First-principles data

compound & symmetry & system & measured & functional & remark & result \\
\hline
MgInSnSb & P4mm & - & - & r2SCAN meta-GGA & doubtful & electronic density of states near the Fermi level (within about 0.2 eV) 0.363 states/eV per atom; average Fermi velocity 10.10 10⁵ m/s \\
C49 zirconium disilicide & - & (010) plane strained biaxially by +2% & unstrained ZrSi2 (Cmcm): volume 16.79 Å³/atom (diffraction) & PET-MAD-S 1.6 (machine-learned potential) & - & mean atomic volume 17.2 A^3/atom \\
Pb4GeSe3Te2 & R-3m & - & - & PET-OMat-S (machine-learned potential) & - & wavenumber of the lowest-lying optical phonon at the Brillouin zone centre (negative if imaginary) -75.29 cm^-1 \\
CaInVF$_{6}$ & P312 & -1% [0001] uniaxial strain & - & HSE06 hybrid DFT & - & total magnetic moment per atom 0.22 μB per atom \\
YSc$_{2}$SnC & P4/mmm & - & - & GGA-PBEsol & - & single-crystal elastic constant C33 221.3 GPa; single-crystal elastic constant C44 64.15 GPa; Voigt-Reuss-Hill Poisson ratio ν$_{VRH}$ 0.192; longitudinal wave velocity of the polycrystalline aggregate 6.252 km/s; polycrystalline shear wave velocity 3.862 km/s; Debye temperature from elastic constants 470.6 K \\
α-quartz silicon(IV) oxide & - & [11$\bar{2}$0]–[0001] shear strain: +3.6% & unstrained SiO2 (quartz, P3121): refractive index 1.553 (at 589.3 nm, 293 K) & DD-RSH-CAM & - & threshold energy for strong absorption (10 per micrometer) 12.38 eV; reflectance at 589 nm 3.163 %; n(589 nm) 1.433; optical extinction coefficient at a wavelength of 589 nm 0.000; n(193 nm) 1.479; optical extinction coefficient at a wavelength of 193 nm 0.000 \\
Ga$_{2}$Al$_{3}$P$_{5}$ & Cm & -1.5% [100] uniaxial strain & - & GFN1-xTB (tight binding) & - & mean atomic volume 21.6 A^3/atom \\
ZrNi$_{7}$ & P$\bar{6}$m2 & - & - & GGA-PBEsol & without LO-TO splitting & highest optical phonon frequency at Γ 278 cm^-1 \\
SbP3Se6 & P21/m & - & - & HSE06+D3(BJ) & - & computed min. direct gap 0.841 eV \\
Sn7S6Se & R-3 & - & - & PET-MAD-S 1.6 (machine-learned potential) & - & K$_{0}$ 32 GPa \\
Zr$_{2}$NbReS$_{8}$ & Imm2 & -0.75% [001] uniaxial strain & - & r2SCAN+D3(BJ) & - & electronic density of states near the Fermi level (within about 0.4 eV) 0.298 states/eV per atom; E(ε) − E(0) 0.485 meV/atom; longitudinal stress in uniaxial tension (+) or compression (−) -1.036 GPa \\
CaCrS$_{2}$ & P4/nmm & - & - & DFT-LDA & - & mean atomic volume 18.9 A^3/atom \\
Sn$_{6}$Pb$_{2}$O & P$\bar{3}$m1 & - & - & PET-MAD-S 1.6 (machine-learned potential) & without LO-TO splitting & highest optical phonon frequency at Γ 110 cm^-1 \\
Mg$_{7}$Se$_{5}$Te$_{2}$ & R3m & +2% [11$\bar{2}$0] uniaxial strain & - & HSE06 hybrid DFT & - & computed VBM–CBM gap 2.38 eV \\
ZrTe$_{2}$ (zirconium(IV) telluride) & P6$_{3}$mc & - & - & r2SCAN+D3(BJ) & - & electronic density of states near the Fermi level (within about 0.2 eV) 0.251 states/eV per atom \\
Ca$_{2}$HfNb$_{3}$Ir$_{4}$ & C222 & - & - & GGA-PBEsol & - & mean atomic volume 20.5 A^3/atom \\
KLaZrSnO$_{6}$ & P$\bar{4}$2$_{1}$m & - & - & GGA-PBEsol & - & formation energy from the elements -2.76 eV per atom \\
HfIr & P4/mmm & - & - & WC & - & computed VBM–CBM gap 0.00 eV \\
Mo$_{2}$Pd$_{2}$GeSi & Pmc2$_{1}$ & - & - & AM05 & doubtful: it includes the strain energy of another functional's geometry & formation energy from the elements -0.33 eV per atom \\
Mn$_{2}$FeCoN$_{4}$ & I$\bar{4}$ & - & - & SevenNet-0 (machine-learned potential) & - & mean atomic volume 9.7 A^3/atom \\
Hf2Ni4ZnAl & P-3m1 & - & - & r2SCAN-L & - & mean atomic volume 14.2 A^3/atom \\
NiZnC$_{4}$N$_{4}$ & P4$_{2}$/mcm & at a pressure of 9 GPa & - & AM05 & - & computed min. direct gap 2.515 eV \\
IrIn$_{2}$BiO$_{8}$ & Cmmm & - & - & TPSS & - & electronic density of states near the Fermi level (within about 0.4 eV) 0.397 states/eV per atom; maximum atom-resolved spin moment 0.000 Bohr magnetons \\
Tl3AsS3 & R3m & -1.6% biaxial strain in the (0001) plane & unstrained Tl3AsS3 (R3m): a = 9.571, c = 6.989 Å (single crystal, single-crystal diffraction); unstrained Tl3AsS3 (ellisite, R3m): density 7.1 g/cm³ (synthetic) & GGA-PBEsol & - & lattice parameter a 9.295 angstrom; lattice parameter c 7.107 angstrom; density 7.347 g/cm³; average nearest-neighbour interatomic distance 2.575 angstrom; shortest bond length from As to its first coordination sphere 2.271 angstrom; distance from arsenic to the furthest atom in its first coordination sphere 2.271 angstrom \\